First-principles data

1. HfZr2N3 [P-3m1], -1% biaxial strain in the (0001) plane: PBE strain perpendicular to the (0001) plane 0.910 %
2. ceria (CeO2) [Fm-3m], +1% biaxial strain in the (111) plane: PBEsol cell volume per atom 13 Å³ per atom [experiment: unstrained CeO2 (Fm-3m): volume = 13.18 Å³/atom (298 K, diffraction)]
3. Al₂As₅In₅P₂ [R3m, #160]: MACE-MPA-0 (machine-learned potential) formation enthalpy -0.3 eV/atom
4. NbS₂Se₂Ta [P3m1, #156]: PBE+D3(BJ) cell volume per atom 20 Å³ per atom
5. ordered Mg₀.₅Hg₀.₅O [P3m1, #156]: r²SCAN cell volume per atom 14 Å³ per atom
6. SrZnO2 [Pnma]: PBEsol cell volume per atom 14 Å³ per atom [experiment: volume = 13.90 Å³/atom (diffraction)]
7. Co₂Fe₂NiPd₃ [P2/m, #10], +0.8% isotropic strain within the (001) plane: PET-OMat-S (machine-learned potential) strain energy 1.732 meV atom⁻¹, average in-plane stress (σ_xx + σ_yy)/2 (tensile > 0) 2.643 GPa
8. rocksalt HfN: PBE theoretical density 13.71 g cm⁻³, a-axis lattice constant 4.535 Å, mean distance between the hafnium site and the 6 closest atoms 2.267 Å [experiment: density = 13.8 g/cm³ (NaCl type, X-ray density), a = 4.525 Å]
9. CNNbV [P4/mmm, #123], (001) plane strained biaxially by +2.4%, remaining dimensions unchanged: RPBE mean density of states in a window of roughly ±0.2 eV centred on E_F 0.622 states/eV per atom, ⟨v_F⟩ 4.948 10⁵ m/s
10. Cd₂S₃Zn [P3m1, #156]: PBE shear modulus (VRH average) 20.27 GPa, E_VRH 54.38 GPa, second-order elastic constant C11 86.69 GPa, second-order elastic constant C12 41.39 GPa, second-order elastic constant C13 38.58 GPa
11. Ga₆N₅P [Cm, #8], +4.5% uniaxial strain parallel to [010]: MACE-MPA-0 (machine-learned potential) cell volume per atom 13 Å³ per atom
12. As₂K₂S₆Sn [P-3, #147], -0.75% uniaxial strain parallel to [11-20]: r²SCAN calculated band gap 1.6 eV [experiment: As2K2S6Sn (P-3): optical gap = 1.89 eV (at an unstated temperature, by diffuse reflectance, on a powder)]
13. fcc Sb: PET-OMat-S (machine-learned potential) second-order elastic constant C11 46.65 GPa, second-order elastic constant C12 61.47 GPa, second-order elastic constant C44 4.59 GPa
14. cassiterite (O₂Sn), -2% isotropic strain within the (001) plane: PBE electron effective mass 0.17 m₀ [experiment: unstrained O2Sn (P42/mnm): electron mass = 0.3 m_e (density-of-states)]
15. YSc2GaN4 [R3m]: PBE theoretical density 5.340 g cm⁻³, average nearest-neighbor distance 2.257 Å, a-axis lattice constant 3.245 Å, cell parameter along the c axis 31.15 Å, mean distance between the gallium site and the 6 closest atoms 2.217 Å
16. LiBiO3 [R-3]: revPBE cell volume per atom 14 Å³ per atom
17. ordered InP₀.₈As₀.₂ [Imm2, #44]: PBE a-axis lattice constant 4.248 Å, b-axis length 21.23 Å, cell parameter along the c axis 5.999 Å, theoretical density 4.745 g cm⁻³, average nearest-neighbor distance 2.588 Å, minimum first-shell distance around P 2.579 Å
18. NaFeAs2O7 [C2]: PBE+U magnetic moment per atom 0.0 μB per atom
19. gamma-N₅P₃, -3.6% isotropic strain within the (001) plane: LDA electron effective mass 1.22 m₀
20. F₆RbSnTl [P3m1, #156]: AM05 formation enthalpy -2.5 eV/atom
21. IrRu₄W [Amm2, #38], -3.6% uniaxial strain parallel to [100]: PBEsol cell volume per atom 14 Å³ per atom
22. L12 Fe₃Ga [Pm-3m, #221], spin-unpolarized: PBEsol a-axis lattice constant 3.532 Å, theoretical density 8.943 g cm⁻³, average nearest-neighbor distance 2.497 Å [experiment: Fe3Ga (Pm-3m): a = 3.701 Å (diffraction)]
23. ordered Si₀.₅Ge₀.₅ [Pm, #6], +0.8% uniaxial strain parallel to [010]: PBE maximum distance from Si to its first-shell neighbors 2.453 Å, mean lateral strain ε_lat -0.132 %
24. Br₃Na₄Sb₃ [Cm, #8]: PET-OMAD-S (machine-learned potential) formation enthalpy -0.8 eV/atom
25. ordered AlAs₀.₇₅Sb₀.₂₅ [R3m, #160]: PBEsol (remark: without LO-TO splitting) highest phonon wavenumber at q = 0 (without LO–TO splitting) 375 cm-1
26. Cd₄S₄SeSn [I-4m2, #119]: LDA m_h* (harmonic average over directions) 1.768 m₀
27. cubic Laves phase Ir₂La, -3% isotropic strain within the (001) plane: PET-OMAD-S (machine-learned potential) strain energy 22.51 meV atom⁻¹, average in-plane stress (σ_xx + σ_yy)/2 (tensile > 0) -6.988 GPa
28. ordered In₀.₅Ga₀.₅N [P3m1, #156], (11-20) plane strained biaxially by +3%, remaining dimensions unchanged: revPBE+D3(BJ) calculated band gap 0.0 eV [experiment: In0.5Ga0.5N (alloy, wurtzite, P63mc): band gap = 1.75 eV (film, 295 K, optical absorption)]
29. CMoN₃TaW₂ [P3m1, #156]: SevenNet-l3i5 (machine-learned potential) formation enthalpy -0.3 eV/atom
30. BaCPd₂Te [P4mm, #99]: PET-MAD-S 1.6 (machine-learned potential) shear modulus (VRH average) 24.25 GPa, E_VRH 64.63 GPa, second-order elastic constant C11 95.32 GPa, second-order elastic constant C12 40.08 GPa, second-order elastic constant C13 54.95 GPa, second-order elastic constant C33 88.61 GPa
31. CdO [F-43m]: LDA (remark: without LO-TO splitting) highest phonon wavenumber at q = 0 (without LO–TO splitting) 354 cm-1 [experiment: CdO (rocksalt, Fm-3m): highest zone-centre phonon = 262 cm⁻¹ (infrared measurements)]
32. HfS₄V [P-4m2, #115]: vdW-DF mean density of states in a window of roughly ±0.2 eV centred on E_F 0.558 states/eV per atom, near-E_F spin polarization 81.51 %, maximum atom-resolved spin moment 1.527 Bohr magnetons